DFT-r2SCAN gives the lutetium silver selenide LuAgSe$_2$ [P2$_1$2$_1$2$_1$] (+1.2% [100] uniaxial strain) a lattice constant a of 4.196 Å, a lattice constant b of 6.790 Å, a lattice constant c of 13.53 Å, a density of 7.597 g/cm³, a mean distance to the nearest neighbour of 2.736 Å and a shortest distance from Se to its first shell of neighbours of 2.708 Å. When unstrained LuAgSe2 (orthorhombic, AgErSe2 type, P212121) is measured, the density is 7.64 g/cm³ (X-ray density).
DFT-PBEsol gives Cd2OSe [R-3m] a lattice constant a of 3.658 Å, a lattice constant c of 18.03 Å, a density of 7.627 g/cm³ and a mean distance to the nearest neighbour of 2.524 Å.
DFT (LDA) gives the lead cadmium telluride PbCdTe$_2$ [P3m1] (pressurized to 0.5 GPa) a lattice constant a of 4.475 Å, a lattice constant c of 8.557 Å, a density of 6.433 g/cm³, a mean distance to the nearest neighbour of 2.822 Å, a shortest distance from Te to its first shell of neighbours of 2.738 Å and a longest distance from Te to its first shell of neighbours of 3.006 Å.
DFT-PBEsol gives HgB$_2$TiO$_6$ [R$\bar{3}$] ((0001) biaxial strain, ε = +1.5%) a lattice constant a of 4.916 Å, a lattice constant c of 15.04 Å, a density of 5.791 g/cm³, a mean distance to the nearest neighbour of 1.545 Å, a shortest distance from B to its first shell of neighbours of 1.384 Å and a longest distance from B to its first shell of neighbours of 1.384 Å.
r²SCAN+D3(BJ) predicts that the titanium tin selenide TiSn$_3$Se$_8$ [P2/m] ((100) biaxial strain, ε = +0.75%) has a lattice constant a of 6.114 Å, a lattice constant b of 7.611 Å, a lattice constant c of 6.599 Å, a density of 5.601 g/cm³, a mean distance to the nearest neighbour of 2.645 Å and a shortest distance from Sn to its first shell of neighbours of 2.695 Å.
DFT-PBE gives the lithium tantalum sulfide LiTaS$_3$ [R3c] a lattice constant a of 6.312 Å, a lattice constant c of 16.83 Å, a density of 4.874 g/cm³ and a mean distance to the nearest neighbour of 2.385 Å.
PBE+D3(BJ) gives the tungsten molybdenum telluride WMoTe$_4$ [P2$_1$/m] (+1.5% [100] uniaxial strain) a lattice constant a of 6.390 Å, a lattice constant b of 3.470 Å, a lattice constant c of 13.35 Å, a density of 8.892 g/cm³, a mean distance to the nearest neighbour of 2.736 Å and a shortest distance from Mo to its first shell of neighbours of 2.699 Å.
DFT-PBEsol gives LaNbO4 [I41/a] (+1.5% biaxial strain in the (001) plane) a lattice constant a of 5.453 Å, a lattice constant c of 11.36 Å, a density of 5.815 g/cm³, a mean distance to the nearest neighbour of 1.974 Å, a shortest distance from La to its first shell of neighbours of 2.483 Å and a longest distance from La to its first shell of neighbours of 2.524 Å. As measured, unstrained LaNbO4 (monoclinic, C2/c) has a density of 5.906 g/cm³ (powder, X-ray density, XRD unit cell).
PBE+D3(BJ) predicts that SrBiS$_2$F [P4/nmm] has a lattice constant a of 4.025 Å, a lattice constant c of 13.93 Å, a density of 5.589 g/cm³ and a mean distance to the nearest neighbour of 2.564 Å. Experimentally, it has a = 4.084, c = 13.798 Å (tetragonal LaOBiS2-type, powder XRD).
DFT-r2SCAN gives hexagonal tungsten disilicide [P6$_2$22] a lattice constant a of 4.582 Å, a lattice constant c of 6.611 Å, a density of 9.948 g/cm³, a mean distance to the nearest neighbour of 2.564 Å, a shortest distance from W to its first shell of neighbours of 2.577 Å and a longest distance from W to its first shell of neighbours of 2.670 Å. In experiments on it, a = 4.614, c = 6.414 Å (CrSi2 type, hexagonal, 300 K) and the density is 10.12 g/cm³ (CrSi2 type (C40), X-ray density).
DFT-PBE gives NaFeO$_2$ (sodium ferrite) [C2/m] ((100) biaxial strain, ε = +1%) a lattice constant a of 5.348 Å, a lattice constant b of 3.043 Å, a lattice constant c of 5.721 Å, a density of 4.183 g/cm³, a mean distance to the nearest neighbour of 2.139 Å and a shortest distance from Na to its first shell of neighbours of 2.395 Å. Experiment gives unstrained NaFeO2 (phase not stated) a density of 4.05 g/cm³.
DFT (LDA) predicts that the titanium tantalum silicide TiTaSi$_4$ [P2$_1$/m] has a lattice constant a of 6.992 Å, a lattice constant b of 3.557 Å, a lattice constant c of 7.019 Å, a density of 6.704 g/cm³, a mean distance to the nearest neighbour of 2.485 Å and a β of the conventional cell of 104.5 °.
DFT-PBE predicts that cubic cesium silver indium chloride (pressurized to 2 GPa) has a lattice constant a of 10.42 Å, a density of 4.115 g/cm³, a mean distance to the nearest neighbour of 2.781 Å, a shortest distance from Cl to its first shell of neighbours of 2.537 Å, a longest distance from Cl to its first shell of neighbours of 2.673 Å and a change in volume of -6.394 %. When Cs2AgInCl6 (cubic double perovskite (elpasolite), Fm-3m) at ambient pressure is measured, a = 10.481 Å (powder XRD).
DFT-r2SCAN gives Hf$_2$TiGeO$_8$ [P2] a lattice constant a of 5.428 Å, a lattice constant b of 5.445 Å, a lattice constant c of 5.692 Å, a density of 6.774 g/cm³, a mean distance to the nearest neighbour of 1.928 Å and a β of the conventional cell of 118.1 °.
DFT-PBEsol predicts that TiTaW2Mo4 [R-3m] (-0.5% biaxial strain in the (0001) plane) has a lattice constant a of 4.432 Å, a lattice constant c of 21.95 Å, a density of 13.08 g/cm³, a mean distance to the nearest neighbour of 2.715 Å, a shortest distance from Ta to its first shell of neighbours of 2.720 Å and a longest distance from Ta to its first shell of neighbours of 2.752 Å.
r²SCAN+D3(BJ) predicts that monoclinic In8TeSSe6 [No. 8] (+0.8% isotropic strain within the (100) plane) has a lattice constant a of 34.51 Å, a lattice constant b of 4.074 Å, a lattice constant c of 7.044 Å, a density of 5.317 g/cm³, a mean distance to the nearest neighbour of 2.643 Å and a shortest distance from In to its first shell of neighbours of 2.558 Å.
DFT-PBE gives TmCo3Ge [P4/nmm, No. 129] a lattice constant a of 5.481 Å and a lattice constant c of 4.994 Å.
DFT-PBEsol gives the scandium indium aluminum nitride ScInAlN$_3$ [Cm] ((001) biaxial strain, ε = -3.6%) a lattice constant a of 17.14 Å, a lattice constant b of 3.252 Å, a lattice constant c of 5.478 Å, a density of 4.976 g/cm³, a mean distance to the nearest neighbour of 1.973 Å and a shortest distance from N to its first shell of neighbours of 1.878 Å.
DFT-PBEsol gives hexagonal lutetia ((0001) biaxial strain, ε = -1.5%) a lattice constant a of 3.510 Å, a lattice constant c of 5.815 Å, a density of 10.65 g/cm³, a mean distance to the nearest neighbour of 2.195 Å, a shortest distance from Lu to its first shell of neighbours of 2.122 Å and a longest distance from Lu to its first shell of neighbours of 2.487 Å. As measured, unstrained Lu2O3 (bcc, Ia-3) has a density of 9.42 g/cm³.
PBE+D3(BJ) gives the lead tin oxide PbSnO$_2$ [P4mm] a lattice constant a of 3.919 Å, a lattice constant c of 4.859 Å, a density of 7.966 g/cm³ and a mean distance to the nearest neighbour of 2.256 Å.
DFT-PBEsol predicts that the indium aluminum nitride InAlN$_2$ [R3m] (pressurized to 1.5 GPa) has a lattice constant a of 3.290 Å, a lattice constant c of 16.35 Å, a density of 5.518 g/cm³, a mean distance to the nearest neighbour of 1.946 Å, a shortest distance from N to its first shell of neighbours of 1.856 Å and a longest distance from N to its first shell of neighbours of 2.167 Å.
DFT-PBEsol gives HfNbN2 [P4/mmm] a lattice constant a of 3.137 Å, a lattice constant c of 4.444 Å, a density of 11.37 g/cm³ and a mean distance to the nearest neighbour of 2.218 Å.
PBE+U predicts that BaBi2Mn2O8 [R-3] has a lattice constant a of 5.123 Å and a lattice constant c of 31.17 Å.
DFT-PBEsol gives the niobium titanium oxide NbTi$_3$O$_8$ [Immm] ((001) biaxial strain, ε = -0.5%) a lattice constant a of 5.899 Å, a lattice constant b of 6.526 Å, a lattice constant c of 6.621 Å, a density of 4.749 g/cm³, a mean distance to the nearest neighbour of 1.959 Å and a shortest distance from Ti to its first shell of neighbours of 1.937 Å.